| Compound | Symmetry | Case | observed | Method | Result |
|---|---|---|---|---|---|
| Bi2Sn3As6 | R3m | - | - | r²SCAN | lattice parameter a 4.131 Å; lattice parameter c 56.84 Å; mass per unit volume 7.256 g/cc; mean nearest-neighbour distance 2.794 Å |
| Sr2ZrIrO6 | C2/m, #12 | 2 GPa | - | r²SCAN | lattice parameter a 9.808 Å; lattice parameter b 5.653 Å; lattice parameter c 5.723 Å; mass per unit volume 7.132 g/cc; mean nearest-neighbour distance 2.108 Å; shortest O nearest-neighbour distance 1.985 Å |
| Ag3AsSe3 | R3c | +0.75% biaxial strain in the (0001) plane | unstrained Ag3AsSe3 (R3c): a = 11.299, c = 8.759 Å (diffraction) | r²SCAN | lattice parameter a 11.46 Å; lattice parameter c 8.858 Å; mass per unit volume 6.290 g/cc; mean nearest-neighbour distance 2.490 Å; shortest Ag nearest-neighbour distance 2.563 Å; longest Ag–X distance (X = first-shell neighbor) 2.840 Å |
| BaSrRhH5 | Imm2 | -2.4% uniaxial strain along [100] | - | HSE | lattice parameter a 5.247 Å; lattice parameter b 5.659 Å; lattice parameter c 7.975 Å; mass per unit volume 4.668 g/cc; mean nearest-neighbour distance 1.948 Å; shortest Rh nearest-neighbour distance 1.677 Å |